Calculated properties

Task: estimate the PBEsol result for a neutral Hg-on-Te antisite (site 5 of 6) in Mg3Cd2HgTe6 [Cm] (36-atom cell).
Answer: computed width of the largest electronic gap close to E_F 0.969 eV and computed energy separation between the highest filled and lowest empty states 0.969 eV

Task: estimate the r²SCAN+D3(BJ)-ATM result for a F dopant on a N site in rocksaline MgMoN2 (1 out of 16).
Answer: computed energy separation between the highest filled and lowest empty states 0.000 eV

Task: estimate the r²SCAN+rVV10+SOC result for a (10-10)-oriented Au1 Ba6 Pt2 surface [P-31m, no. 162] (thickness t = 20.5 Å) (remark: doubtful: it includes the strain energy of another functional's geometry).
Answer: surface energy 0.63 J/m^2

Q: What does r²SCAN give for Cd6 Hg1 Mg1 Te8 [Pm, no. 6]?
A: The cell length a is 8.019 angstrom, the b is 4.634 angstrom and the unit-cell edge length c is 15.35 angstrom.

Task: estimate the PBEsol result for a Ta dopant on a W site in As2 W1 [C2/m, no. 12] (with 8.33% tantalum).
Answer: density of states within about 0.4 eV of the Fermi energy 0.408 states/eV per atom

Task: estimate the optB88-vdW result for Co1 Fe2 Mn2 [I4/mmm, no. 139].
Answer: density of states within about 0.4 eV of the Fermi energy 1.288 states/eV per atom, spin polarization near the Fermi level 14.30 % and largest atomic spin magnetic moment 2.438 μ_B

Task: estimate the PBEsol result for a (100)-oriented Be1 Na1 P1 surface [P4/nmm, no. 129] (thickness t = 9.4 Å).
Answer: computed direct band gap 1.188 eV

Task: estimate the r²SCAN result for a (100)-oriented Ag2 Ga1 In1 Te4 surface [I-42m, no. 121] (thickness t = 6.3 Å).
Answer: ionization potential (IP) 4.99 eV

Q: What does r²SCAN give for a Co dopant on a Zn site in chalcopyrite ZnSnAs2 (1 out of 10)?
A: The total spin magnetic moment of the cell is 3 μ_B and the largest atomic spin magnetic moment is 2.192 μ_B.

Q: What does r²SCAN+rVV10 give for the (10-10) surface of Fe2Co3Ga [P-3m1] (6.9 Å film)?
A: The density of states within about 0.2 eV of the Fermi energy is 0.416 states/eV per atom and the largest atomic spin magnetic moment is 3.197 μ_B.

Task: estimate the HSE06 result for a neutral Pt vacancy defect (next to 5 Pt and 5 Ti) in Pt5 Ti3 [P4/mmm, no. 123] (Pt-rich limit, 32-atom supercell) (remark: doubtful: it includes the strain energy of another functional's geometry).
Answer: formation energy E_f 2.24 eV

Task: estimate the PBEsol result for a Cu dopant on an Ag site in Ag1 Au5 Ga2 [I4/mcm, no. 140] (1 out of 4).
Answer: energy of substitution 0.04 eV

Task: estimate the r²SCAN result for a neutral Hg-on-S antisite (next to 4 Zn) in HgZn4S5 [I-4] (30-atom cell, from the pure elements).
Answer: formation energy E_f 5.00 eV

Q: What does r²SCAN+rVV10 give for Nb1 Re1 Se8 Sn2 [Cm, no. 8]?
A: The density of states within about 0.4 eV of the Fermi energy is 0.440 states/eV per atom.

Task: estimate the HSE06 result for Mg substituting for Bi in Sc4ZrNi2Bi [Fmmm] (1 in 4).
Answer: density of states within about 0.4 eV of the Fermi energy 0.634 states/eV per atom

Q: What does PBEsol+D3(BJ) give for a (100)-oriented As1 F5 O1 Rb2 surface [I4mm, no. 107] (thickness t = 5.9 Å)?
A: The conduction band minimum below the vacuum level is 2.06 eV.

Q: What does HSE06 give for a (10-10)-oriented Ge1 Mg2 surface [P-62m, no. 189] (thickness t = 12.3 Å) (remark: doubtful: it includes the strain energy of another functional's geometry)?
A: The surface energy is 0.88 J/m^2.

Q: What does HSE06 give for an As dopant on a Se site in Bi2 S2 Se1 [Immm, no. 71] (with 11.1% arsenic)?
A: The cell length a is 4.097 angstrom, the b is 5.529 angstrom, the unit-cell edge length c is 13.13 angstrom, the avg. dopant–NN distance (4 neighbors) is 2.952 angstrom and the change in cell volume per atom is -0.563 %.

Q: What does HSE06 give for a neutral Zr-on-Hf antisite (site 1 of 2) in Al4Hf2ZrC6 [R3m] (52-atom cell, from the pure elements) (remark: doubtful: it includes the strain energy of another functional's geometry)?
A: The formation energy E_f is 0.07 eV.

Q: What does r²SCAN give for Lu2ZrTiO7 [Imma]?
A: The m_e* is 0.83 mₑ.

Q: What does r²SCAN give for a Ge dopant on a C site in V2AlC MAX phase [P63/mmc, no. 194] (1 out of 8)?
A: The cell length a is 2.935 angstrom, the unit-cell edge length c is 13.21 angstrom, the avg. dopant–NN distance (6 neighbors) is 2.244 angstrom and the change in cell volume per atom is 4.351 %.

Q: What does LDA give for a neutral In vacancy (site 2 of 3) in CsIn5S8 [C2/m] (28-atom cell) (remark: doubtful)?
A: The total spin magnetic moment of the cell is 0.332 μ_B and the largest atomic spin magnetic moment is 0.080 μ_B.

Q: What does r²SCAN give for a (001)-oriented In1 Pd8 Sn2 surface [Immm, no. 71] (thickness t = 12.1 Å)?
A: The mean nearest-neighbor separation is 2.693 angstrom, the film thickness t from the outermost nuclear positions is 10.34 angstrom and the shortest interatomic distance is 2.634 angstrom.

Q: What does rev-vdW-DF2 give for a H dopant on an O site in Ag1 C1 N1 O1 [P21/m, no. 11] (1 out of 8)?
A: The energy of substitution is 1.46 eV.

Q: What does N12 give for C1 In1 Ti1 V1 [P63mc, no. 186]?
A: The computed VBM–CBM gap is 0.00 eV.

Q: What does HSE12+SOC give for a free-standing 2D crystal of Cl1 Sb1 Se1 [R-3m, no. 166] (3-layer-thick film) (remark: doubtful)?
A: The conduction band minimum below the vacuum level is 5.27 eV.

Q: What does PBEsol give for a neutral Ti vacancy defect in Cu4 Mg1 Ti1 [F-43m, no. 216] (cell size N_atoms = 24)?
A: The density of states within about 0.4 eV of the Fermi energy is 0.657 states/eV per atom.

Q: What does rev-vdW-DF2 give for an Ag dopant on an In site (site 2 of 3) in In8 La2 Rh1 [P4/mmm, no. 123] (with 12.5% silver) (remark: doubtful: the average over energy may be far from the value at the Fermi level itself, and can even change the other way)?
A: The density of states within about 0.4 eV of the Fermi energy is 0.447 states/eV per atom.

Task: estimate the r²SCAN result for a S dopant on a Cl site (4-fold site) in Cl2 Li1 Rb1 [Cmcm, no. 63] (1 out of 24).
Answer: total spin magnetic moment of the cell 1 μ_B and largest atomic spin magnetic moment 0.664 μ_B

Q: What does PBEsol give for a Li dopant on a Sn site in O4 Sn2 Ti1 [P42/mbc, no. 135] (1 out of 8)?
A: The computed width of the largest electronic gap close to E_F is 0.810 eV and the computed energy separation between the highest filled and lowest empty states is 0.000 eV.
When O4 Sn2 Ti1 (P42/mbc) is measured, the optical gap is 1.5 eV (roughly, the onset of the photovoltage, at an unstated temperature, by surface photovoltage spectroscopy, on a powder).

Task: estimate the HSE06 result for a (010)-oriented Ga1 Ge1 La1 Zn2 surface [Imm2, no. 44] (thickness t = 8.6 Å).
Answer: vacuum work function 3.95 eV

Q: What does HSE06 give for the (100) surface of ScSeS [P-1] (11.2 Å film) (remark: doubtful: the k-mesh, or the interpolation on it, may be too coarse)?
A: The conduction band minimum below the vacuum level is 3.70 eV.